1. periclase (MgO), -1.2% biaxial strain in the (001) plane: PBE0@PBE calculated E_gap 7.05 eV; vs measured: unstrained MgO (Fm-3m): band gap = 7.8 eV
2. Li2Ag3 in I4/mmm, +2.4% biaxial strain in the (001) plane: DFT-r2SCAN calculated E_gap 0.00 eV
3. Hf3Nb2Mo3N8 in Pm, +3% uniaxial strain along [100]: DFT-r2SCAN calculated E_gap 0.00 eV
4. Cs2HfS3 in P2_1/m, -2.25% uniaxial strain along [001]: HSE06@PBE calculated E_gap 2.54 eV
5. BaCaHfZrO6 in Pmmm: DFT-PBEsol calculated E_gap 3.33 eV
6. elpasolite K2NaAlF6, -2.25% biaxial strain in the (111) plane, other dimensions held: HSE06@PBE calculated E_gap 9.71 eV
7. MgSn2O5 in Cmcm, +2% uniaxial strain along [010]: DFT-PBE calculated E_gap 1.91 eV
8. HfMoTi2O8 in P2: DFT-PBE calculated E_gap 0.00 eV
9. AlBCO, ultrathin sheet: DFT-r2SCAN calculated E_gap 1.72 eV
10. CdZn2O3 in Imm2, +1.5% biaxial strain in the (001) plane: DFT-r2SCAN calculated E_gap 0.52 eV
11. Au2ClI in Amm2: HSE06+SOC calculated E_gap 0.24 eV
12. PtSe2, ultrathin sheet, -1% biaxial strain in its plane: RPBE calculated E_gap 1.35 eV
13. Cs2S3 in Cmc21, +2% biaxial strain in the (010) plane: DFT-HSE06 calculated E_gap 2.38 eV
14. Rh2O3(II)-type In2O3: HSE06@PBE calculated E_gap 2.42 eV; vs measured: In2O3 (Ia-3): optical gap = 3.75 eV (undoped)
15. wurtzite SiC, +0.5% biaxial strain in the (0001) plane: GFN1-xTB (tight binding) calculated E_gap 2.74 eV; vs measured: unstrained SiC (2H, P63mc): band gap = 3.3 eV
16. half-Heusler ScPdSb, +2.25% biaxial strain in the (110) plane, other dimensions held: HSEsol calculated E_gap 0.36 eV; vs measured: unstrained ScPdSb (F-43m): band gap = 0.23 eV
17. orthorhombic NaOH, +4.5% biaxial strain in the (001) plane: PBEsol+D3(BJ) calculated E_gap 2.66 eV
18. wurtzite SiGe in P63mc: DFT-PBEsol calculated E_gap 0.35 eV; vs measured: Si0.5Ge0.5 (alloy, amorphous): optical gap = 1.43 eV (film, hydrogenated a-Si,Ge:H, about 50 at.% Ge, magnetron sputtered, Tauc plot)
19. InGaAlAs3 in Imm2: HSE06@PBE calculated E_gap 0.96 eV
20. Zn2STe in P3m1, -0.75% biaxial strain in the (11-20) plane: HSE06@PBE calculated E_gap 1.09 eV; vs measured: unstrained ZnS0.5Te0.5 (alloy): band gap = 2.36 eV
21. h-BN in P6_3/mmc, +1.2% biaxial strain in the (0001) plane: HSE06@PBE calculated E_gap 4.71 eV; vs measured: unstrained BN (hexagonal, P63/mmc): band gap = 5.9 eV (direct)
22. cubic CsPbBr3 in Pm-3m, +1% biaxial strain in the (111) plane: AM05 calculated E_gap 1.63 eV
23. PbHfO3 in P4mm: DFT-PBE calculated E_gap 2.29 eV; vs measured: PbHfO3 (perovskite, Pbam): band gap = 3.4 eV (optical measurement)
24. A-type Y2O3, +2% biaxial strain in the (10-10) plane: DFT-r2SCAN calculated E_gap 4.73 eV; vs measured: unstrained Y2O3 (Ia-3): band gap = 5.6 eV (approximate value)